The (001) surface of Ga4Sb2O9 (space group Pbam) was studied in DFT (r2SCAN), where its surface energy equals 0.77 J/m2.
Within DFT (r2SCAN), Ti2CS (space group P63/mmc) is found to have a shear modulus of 141 GPa and a Young's modulus of 339 GPa. As measured, it has a shear modulus of 129 GPa (polycrystal, sound velocity) and a Young's modulus of 316 GPa (polycrystal).
spinel MgGa2O4 (space group Fd-3m) was studied in DFT (r2SCAN), where its density equals 5.22 g/cm³, its energy above competing phases equals 20 meV/atom and its cohesive energy equals 5.05 eV/atom. Measurements on MgGa2O4 (Fd-3m) find a density of 5.298 g/cm³ (spinel, X-ray density).
Ca3Y2Si3O12 (space group I41/acd) was studied in DFT (r2SCAN), where its volume equals 12.0 Å³/atom.
Within r²SCAN+rVV10, monoclinic Li5Be4Mo8Si12N32 (space group #12) is found to have a shear modulus of 99 GPa and a Young's modulus of 243 GPa.
Within DFT (PBEsol), the (331) surface of LiMgCuAl (space group F-43m) is found to have a surface energy of 1.10 J/m2.
monoclinic PbGe7O16 (space group #5) (no spin) was studied in hybrid DFT (HSE06), where its volume equals 16.3 Å³/atom.
Within DFT (r2SCAN), monoclinic Tl8W3O13 (space group #3) is found to have a volume of 19.6 Å³/atom.
orthorhombic RbBr (space group #63) was studied in r²SCAN+rVV10, where its energy of formation equals -1.97 eV/atom. In the lab, RbBr (Fm-3m) shows a formation enthalpy of -389 kJ/mol (298 K).
Within DFT (r2SCAN), monoclinic Li2SrBr4 (space group #12) is found to have a volume of 31.0 Å³/atom.
tetragonal Na3O(N3) (space group #127) was studied in r²SCAN+rVV10, where its bulk modulus equals 37 GPa.
Within DFT (r2SCAN), the (10-1) surface of Ti6Ru6OsAl (space group C2/m) is found to have a surface energy of 3.12 J/m2.
orthorhombic AgCu3I4 (space group #62) was studied in HSE06+D3, where its volume equals 27.7 Å³/atom.
rhombohedral As2Te3 was studied in hybrid DFT (HSE06), where its band gap of a free layer in HSE06 equals 0.98 eV.
Within hybrid DFT (HSE06), cubic ordered Sn0.125Ge0.5Si0.375 (space group #215) is found to have an energy of formation of 0.06 eV/atom.
cubic BaPbAlTaO6 (space group #216) was studied in DD-r²SCANH with spin-orbit coupling, where its calculated band gap equals 4.93 eV.